With DFT-HSE06, we obtain for Sn$_{4}$Se$_{3}$SC$_{4}$N$_{4}$F$_{4}$ [Pm, #6] (remark: doubtful: it includes the strain energy of another functional's geometry) an alloy formation enthalpy from the Pnma parent compounds SnSCNF and SnSeCNF of -0.046 meV/atom. With r2SCAN+D3(BJ)+SOC, we obtain for the (010) surface of Sr3Mg2Au3Sn [Amm2] (13.5 Å film) an average DOS within approximately ±0.2 eV of the Fermi level of 0.577 states/eV per atom. With PET-OMAD-S+D3(BJ) (machine-learned potential), we obtain for Cu2Ga2Se3Te [C2] a bulk modulus B of 70 GPa. Calculations on Ba$_{4}$Au$_{2}$O [I4/mmm, #139] with MACE-MPA-0 (machine-learned potential) yield a bulk modulus B of 30 GPa. Calculations on a Pb-on-Tl substitution (PbTl) in TlHgCl$_{3}$ [Pnma, #62] (sublattice concentration 1/8) with DFT-PBEsol yield a theoretical largest energy gap near the Fermi level of 1.736 eV and a theoretical energy gap between occupied and unoccupied states of 0.000 eV. Experimentally, undoped TlHgCl3 (Pnma) has a band gap of 2.74 eV (single crystal, 292 K, optical absorption edge). Calculations on a W-on-vanadium substitution (W$_{\mathrm{V}}$) in Rb$_{2}$AgVSe$_{4}$ [Fddd, #70] (sublattice concentration 1/4) with DFT-r2SCAN yield a net spin magnetic moment per cell of 1 μ_B and a highest spin moment of any atom of 1.019 μ_B. With DFT-r2SCAN, we obtain for a (100) slab of Ir$_{2}$Si [Pnma, #62] (5.3 Å thick layer) a surface energy of 2.40 J/m^2. With rVV10, we obtain for HfTiSe$_{2}$Te$_{2}$ [Cm, #8] a volume per atom of 27.1 Å3/atom. With DFT-HSE06, we obtain for Fe$_{4}$CoGa [Cm, #8] a formation energy per atom of -0.23 eV/atom. With mBEEF, we obtain for a (10-10)-oriented film of AlSiO$_{3}$ (approximately 8 Å thick, indexed in the ordered unit cell, with Te on the outermost O sites) an electron affinity χ of 3.00 eV. Calculations on a (100) slab of InAl$_{4}$N$_{5}$ [I-4, #82] (3.5 Å thick layer) with r2SCAN+SOC yield an ionisation energy of 5.87 eV. Calculations on Al$_{3}$Ga$_{5}$N$_{4}$P$_{4}$ [P1, #1] with DFT-HSE06 yield a density ρ of 4.180 g/cm³, a nearest-neighbor distance averaged over all atoms of 2.039 Å, a unit-cell edge length a of 6.030 Å, a b lattice parameter of 6.996 Å, a c of 7.023 Å and a mean shortest distance from Ga to any other atom of 1.996 Å. Calculations on a Ba-on-Ca substitution (BaCa) in CaY$_{3}$ [P6$_{3}$/mmc, #194] (sublattice concentration 1/6) with vdW-DF2 (remark: doubtful: it includes the strain energy of another functional's geometry) yield a substitutional energy of 0.45 eV. With DFT-PBEsol, we obtain for Mg$_{2}$Cu$_{3}$Ge [R-3m, #166] an average DOS within approximately ±0.4 eV of the Fermi level of 0.266 states/eV per atom. With DFT-HSE06, we obtain for InGa$_{5}$Al$_{4}$P$_{6}$Sb$_{4}$ [C2, #5] a formation energy per atom of -0.38 eV/atom. With optPBE-vdW, we obtain for a neutral La-site vacancy (VLa) (13-fold site) in La$_{3}$Rh$_{2}$C$_{2}$N$_{3}$ [I4/mmm, #139] (supercell of 50 atoms) an average DOS within approximately ±0.4 eV of the Fermi level of 0.277 states/eV per atom. With DFT-PBEsol, we obtain for a (101) slab of LuAg$_{4}$ [I4/m, #87] (10.5 Å thick layer) a work function Φ of 4.35 eV. Calculations on Cu$_{2}$I$_{4}$BrCl [Pm, #6] with DFT (LDA) yield a polycrystalline longitudinal elastic wave velocity v$_{l}$ of 2.849 km/s, a shear sound speed (polycrystalline) of 1.460 km/s and a θ$_{D}$ from elastic constants of 161.5 K. Calculations on the (10-10) surface of Mg2RuGa [P63/mmc] (3.7 Å film) with optB88-vdW (remark: doubtful: it includes the strain energy of another functional's geometry) yield a surface energy of 1.16 J/m^2. Calculations on a sheet of WO2Cl2 [Cc] (1 layer) with rVV10 yield an electron affinity χ of 6.01 eV. Calculations on Sn substituting for Pt in CoPt3 [Pm-3m] (1 in 24) with PBEsol+DMFT yield a long-time d-shell moment in the paramagnet (maximum over sites) of 1.656 μ_B and a maximum instantaneous local moment of a d shell of 1.928 μ_B. With r2SCAN+rVV10+SOC, we obtain for a Sc-on-Ir substitution (ScIr) in L10 NbIr (sublattice concentration 1/16) a substitutional energy of 1.22 eV. With DFT (LDA), we obtain for an As-on-Se substitution (AsSe) in Cd$_{2}$ZnSeTe$_{2}$ [Cm, #8] (sublattice concentration 1/6) (remark: doubtful: it includes the strain energy of another functional's geometry) a substitutional energy of 1.66 eV. With DFT-r2SCAN, we obtain for a substitutional Hf dopant (HfNi) in γ-nickel (sublattice concentration 1/27) a unit-cell edge length a of 3.514 Å, a ⟨d$_{NN}$⟩ (dopant site, 12-fold coordination) of 2.531 Å and a relative change in volume per atom of 3.069 %. Calculations on a (11-20) slab of BaMnPtO$_{6}$ [P312, #149] (5.1 Å thick layer) with PBEsol+DMFT yield a long-time d-shell moment in the paramagnet (maximum over sites) of 1.805 μ_B and a maximum instantaneous local moment of a d shell of 2.350 μ_B. Calculations on Ru$_{2}$PtAl$_{3}$ [Cmmm, #65] with DFT-r2SCAN yield a formation energy per atom of -0.95 eV/atom. Calculations on YNiAl$_{4}$Ge$_{2}$ [R-3m, #166] with DFT-HSE06 (remark: doubtful: it includes the strain energy of another functional's geometry) yield a formation energy per atom of -0.57 eV/atom. Calculations on HfRhGe [P-62m, #189] with DFT-HSE06 (remark: doubtful: it includes the strain energy of another functional's geometry) yield a formation energy per atom of -1.05 eV/atom. Calculations on Cs$_{2}$Zn$_{2}$STe$_{2}$ [C2/m, #12] with PET-OMat-S (machine-learned potential) yield a volume per atom of 35.5 Å3/atom. With optPBE-vdW, we obtain for a (10-11) slab of Ca$_{4}$Ag$_{2}$Ga [R-3m, #166] (13.1 Å thick layer) an average DOS within approximately ±0.2 eV of the Fermi level of 0.605 states/eV per atom. With DFT-r2SCAN, we obtain for neutral antisite Ge on the Sn sublattice (GeSn) in SnSi$_{3}$C$_{2}$Ge$_{2}$ [Fmm2, #42] (pure-element reservoirs, 32-atom supercell) (remark: doubtful: the cells may differ in a second way, such as a distortion that only some of them made, so their differences needn't come from the stated change) an E$_{f}$ of -0.28 eV. Calculations on a Ta-on-Nb substitution (TaNb) (site 2 of 2) in Nb$_{2}$TiSiC$_{4}$ [P3m1, #156] (sublattice concentration 1/8) with DFT-HSE06 yield an average DOS within approximately ±0.4 eV of the Fermi level of 0.307 states/eV per atom.